First-principles data

formula	symmetry	case	method	remark	result	measured
Cu2Si2Y	I4/mmm, No. 139	-	DFT (PBEsol)	-	length of lattice vector a 3.9312 Å; c-axis lattice parameter 9.870 Å	-
(11-20) 180° domain wall in wurtzite Al0.917Sc0.083N	-	armchair IDB, one randomly generated alloy supercell, N = 240 sites	r²SCAN+rVV10	-	a_single-domain 3.140 Å; single-domain lattice constant c 4.995 Å	-
D024 HfPd3	-	-	r2SCAN meta-GGA	-	length of lattice vector a 5.621 Å; c-axis lattice parameter 9.227 Å	a = 5.595, c = 9.192 Å (diffraction)
polar orthorhombic (Pca21) HfO2 with Sc on 12.5% of the cation sites and compensating vacancies on 3.12% of the O sites	-	(001) film, ε_xx = ε_yy = -2%, single SQS cell (Hf28Sc4O62)	r²SCAN+rVV10	not checked against measurements	unit-cell dimension a 5.100 Å; b-axis lattice constant 4.929 Å; c-axis lattice parameter 5.122 Å	-